How well do first-principles methods describe Magnéli phase V5O9 (P-1)?

Band gap: calculated: optB86b-vdW 0.00 eV; PBE 0.00 eV; PBEsol 0.00 eV; r2SCAN 0.00 eV; r²SCAN+U+rVV10 0.00 eV; LDA 0.00 eV; HSE06, on the r²SCAN+U structure 0.77 eV; revPBE 0.00 eV; r²SCAN0 2.63 eV; HSE06 0.84 eV; PBEsol with its own U and V, on the r²SCAN+U structure 1.72 eV; PBE0 2.24 eV; rVV10 0.00 eV; vdW-DF2 0.00 eV | experiment: 0.2 eV
Curie-Weiss temperature: calculated: r2SCAN 704 K | experiment: -18 K (fit above the metal-insulator transition)
Volume: calculated: HSE06 10.12 Å³/atom; BLYP 10.49 Å³/atom; LDA 9.25 Å³/atom; PBE0 10.12 Å³/atom; r²SCANh 10.06 Å³/atom; r2SCAN 9.97 Å³/atom; r²SCAN0 10.02 Å³/atom; RPBE 10.45 Å³/atom; PBE+D3 9.96 Å³/atom; revPBE 10.37 Å³/atom; HSEsol 9.86 Å³/atom; PBEsol 9.801 Å³/atom; rVV10 10.28 Å³/atom; PBE 10.17 Å³/atom | experiment: 10.00 Å³/atom (diffraction)
Formation energy: calculated: HSE06 -2.654 eV/atom; LDA -2.685 eV/atom; PBE+U -2.471 eV/atom; HSE06+D3 -2.602 eV/atom; r²SCAN+rVV10 -2.721 eV/atom; r²SCAN+U+rVV10 -2.502 eV/atom; optB88-vdW -2.625 eV/atom; PBE -2.347 eV/atom; vdW-DF2 -2.677 eV/atom; r2SCAN -2.67 eV/atom; r²SCAN+U -2.495 eV/atom; PBE0 -2.69 eV/atom; vdW-DF-cx -2.475 eV/atom; PBEsol -2.429 eV/atom | experiment: -3393 kJ/mol, or -2.512 eV/atom (formation enthalpy, powder, 298.15 K, combustion calorimetry); -3380.4 kJ/mol, or -2.5025 eV/atom (formation enthalpy, 298 K)